First-principles data

1. Ca3Al3Sn2SbO14 (P321): r²SCAN volume per atom 13 Å³ per atom
2. BiIn2Cu (R3m, #160): GGA-PBEsol volume per atom 24 Å³ per atom
3. Cd6Mg2Sr (Immm, #71): MACE-MPA-0 (machine-learned potential) enthalpy of formation -0.1 eV per atom
4. TaCo (P4/mmm), on the lattice of TaPd: LDA+SOC N(E) within ~0.2 eV of EF 1.394 states/eV per atom, largest on-site spin moment 0.003 μB
5. Bi2GaZr2Hf4 (Amm2, #38): SCAN+rVV10 N(E) within ~0.2 eV of EF 0.340 states/eV per atom
6. K2CdSiTe4 (Fmm2), +1.5% biaxial strain in the (010) plane: HSE volume per atom 35 Å³ per atom
7. SnTe2 (tin ditelluride) (R-3m, #166): rev-vdW-DF2 elastic tensor component C44 -7.46 GPa
8. HfAl2SrO6 (R32, #155): mBJ (remark: doubtful) orientationally averaged effective hole mass (harmonic average) 1.820 mₑ
9. MgNdPO (R-3m, #166): GGA-PBEsol volume per atom 18 Å³ per atom
10. ZnCd5SSe5 (P3m1, #156), ε_biax = -1% in the (0001) plane: r²SCAN volume per atom 27 Å³ per atom
11. NbHf3C3N (Amm2, #38): PET-MAD-S 1.6 (machine-learned potential) enthalpy of formation -1.3 eV per atom
12. WTeO6 (Cmmm, #65), ε_biax = +0.8% in the (100) plane: r²SCAN volume per atom 15 Å³ per atom
13. MnZr3O8 (R-3m): rev-vdW-DF2 volume per atom 11 Å³ per atom
14. Nb13CuO33 (C2/m, #12), ε_biax = +3% in the (100) plane: PET-MAD-S 1.6 (machine-learned potential) E_strained − E_unstrained 19.66 meV per atom, avg. in-plane stress (+ = tension) 7.085 GPa
15. zinc blende cadmium selenide: DFT-LDA enthalpy of formation -0.5 eV per atom; vs lab value: CdSe (α, P63mc): formation enthalpy -136.4 kJ/mol (298.15 K, emf)
16. Sr2Mg2SiGa (P21/m): HISS N(E) within ~0.4 eV of EF 0.312 states/eV per atom
17. CuBa2Si2O7 (P-42_1m, #113): r²SCAN+rVV10 volume per atom 15 Å³ per atom; vs lab value: volume 15.19 Å³/atom (diffraction)
18. Sn3Pb3Se4Te2 (C2/m, #12): GGA-PBEsol volume per atom 29 Å³ per atom
19. Zr2IrPd3Si4 (P-4m2): PET-OMat-S (machine-learned potential) volume per atom 16 Å³ per atom
20. Ti2Se (P6_3/mmc, #194), fixed Hf2Se cell: PET-MAD-S 1.6 (machine-learned potential) Voigt–Reuss–Hill shear modulus 51.75 GPa, VRH Young's modulus 121.3 GPa, elastic tensor component C11 121.1 GPa, elastic tensor component C12 22.51 GPa, elastic tensor component C13 27.06 GPa, elastic tensor component C33 165.5 GPa
21. SrSnO3 (strontium stannate) (Imma, #74), +1.2% uniaxial deformation along [010]: PBEsol+D3(BJ) volume per atom 13 Å³ per atom; vs lab value: unstrained SrSnO3 (Pnma): volume 13.13 Å³/atom (diffraction)
22. Ti4V2C3N3 (P3m1, #156): GGA-PBEsol (remark: doubtful: two programs disagree under PBEsol) net spin moment 0.1 μ_B/atom
23. BaCuCrAs2 (I-4m2), spins up-up-down: r²SCAN N(E) within ~0.4 eV of EF 0.591 states/eV per atom, spin polarization near EF 4.17 %, largest on-site spin moment 3.007 μB
24. Ti3PdPt2Si3 (P3m1): MACE-MPA-0 (machine-learned potential) elastic tensor component C44 25.67 GPa, Poisson's ratio (Voigt–Reuss–Hill average) 0.389, polycrystalline longitudinal sound velocity 4.598 km/s, vt (polycrystal) 1.963 km/s, Debye temperature (elastic) 254.9 K